Calculated properties

- ordered BaHf₀.₅Ti₀.₅O₃ (P4/mmm, no. 123), at 8 GPa: HSE06 hybrid DFT calculated energy gap 3.81 eV [experimental value: BaHf0.5Ti0.5O3 (alloy, amorphous): optical gap = 4.6 eV (film, spectroscopic ellipsometry)]
- ordered Ga₀.₅Al₀.₅As (P3m1, no. 156), at 1 GPa: GGA-PBE calculated energy gap 0.86 eV
- L12 PdNi₃: r2SCAN meta-GGA calculated energy gap 0.00 eV
- Sn₂Au (Pbca, no. 61), +1.5% biaxial strain in the (001) plane, other dimensions held: SCAN calculated energy gap 0.00 eV [experimental value: unstrained Sn2Au (Pbca): band gap = 0 eV (a metal, no gap)]
- ordered WS₀.₇₅SeTe₀.₂₅ (P3m1, no. 156), at 2 GPa: HSE06@PBE calculated energy gap 0.97 eV
- Ga2SeS (P63mc), -1% biaxial strain in the (0001) plane: r²SCAN+D4 calculated energy gap 1.79 eV
- CrAgF₃ (I4/mcm, no. 140), spins ferromagnetic: GGA-PBEsol calculated energy gap 0.00 eV
- cubic double perovskite BiYBa₂O₆: DFT-LDA calculated energy gap 2.04 eV
- CdCl2 (R-3m), +1.5% biaxial strain in the (0001) plane: HSE06 hybrid DFT calculated energy gap 4.45 eV [experimental value: unstrained CdCl2 (R-3m): band gap = 6.4 eV (single crystal, near-normal-incidence reflectance)]
- Be₄TeO₇ (F4̄3m, no. 216): GGA-PBEsol calculated energy gap 1.41 eV
- TlI (Fm-3m), +0.5% biaxial strain in the (001) plane: DFT-LDA calculated energy gap 2.03 eV [experimental value: unstrained TlI (Cmcm): band gap = 2.79 eV]
- PtP₂SnSe₆ (C2, no. 5): HSE06@PBE calculated energy gap 1.08 eV
- WMoSe2Te2 (P-6m2): r²SCAN+D3(BJ) calculated energy gap 0.39 eV
- hcp Zn (P6₃/mmc, no. 194): TPSS calculated energy gap 0.00 eV [experimental value: band gap = 0 eV (a metal, no gap)]
- Sn₈AuAg (C222, no. 21), on the lattice of NiAuSn8: r2SCAN meta-GGA calculated energy gap 0.00 eV
- C14 ScFe2 (P63/mmc), no spin: GGA-PBE calculated energy gap 0.00 eV
- Ba₂AsVO₆ (P4/mmm, no. 123), on the lattice of Ba2SbVO6: HSE06 hybrid DFT calculated energy gap 0.00 eV
- CuAu-ordered GaP₀.₅As₀.₅: revPBE calculated energy gap 0.91 eV [experimental value: GaP0.5As0.5 (alloy, F-43m): band gap = 2.0 eV (300 K)]
- Ba₂OCl₂ (Cmmm, no. 65): DFT-LDA calculated energy gap 2.87 eV
- Y₂La₄O₉ (C2/m, no. 12), -2.25% biaxial strain in the (100) plane: r2SCAN meta-GGA calculated energy gap 4.09 eV
- Sb₂S₃, atomically thin sheet, -1% biaxial strain in its plane: HSE06 hybrid DFT calculated energy gap 2.06 eV
- InAg₃Au (R3m, no. 160), -0.75% biaxial strain in the (0001) plane: GGA-PBEsol calculated energy gap 0.00 eV
- Zr₂HfO₆ (Immm, no. 71), at 4.5 GPa: HSE06@PBE calculated energy gap 5.51 eV
- WTa₂N₃ (P6̄2m, no. 189): DFT-LDA calculated energy gap 0.00 eV
- ordered Zr₀.₈Hf₀.₂N (R3̄m, no. 166): SCAN calculated energy gap 0.00 eV
- BiSb3S6, sheet: HSE06@PBE calculated energy gap 1.26 eV
- ordered In₀.₅Sc₀.₅N (P3m1, no. 156), +1% uniaxial strain along [1-100]: GW (G₀W₀@LDA) calculated energy gap 2.25 eV
- SnTiHf₂S₈, atomically thin sheet, +0.8% biaxial strain in its plane: HSE06 hybrid DFT calculated energy gap 1.42 eV
- PdLu₄Ge₈ (Pmm2, no. 25): DFT-LDA calculated energy gap 0.00 eV
- polar orthorhombic ZrO₂, -0.5% biaxial strain in the (001) plane: HSE06@PBE calculated energy gap 5.92 eV [experimental value: unstrained ZrO2 (phase not stated): band gap = 5.8 eV]
- Ru2CoNiSi8 (P4mm), at 3 GPa: GGA-PBEsol calculated energy gap 0.00 eV
- CuAu-ordered Ga2SbAs (P-4m2), +1% biaxial strain in the (001) plane, other dimensions held: HSE06 hybrid DFT calculated energy gap 0.28 eV [experimental value: unstrained GaAs0.5Sb0.5 (alloy, F-43m): band gap = 0.81 eV]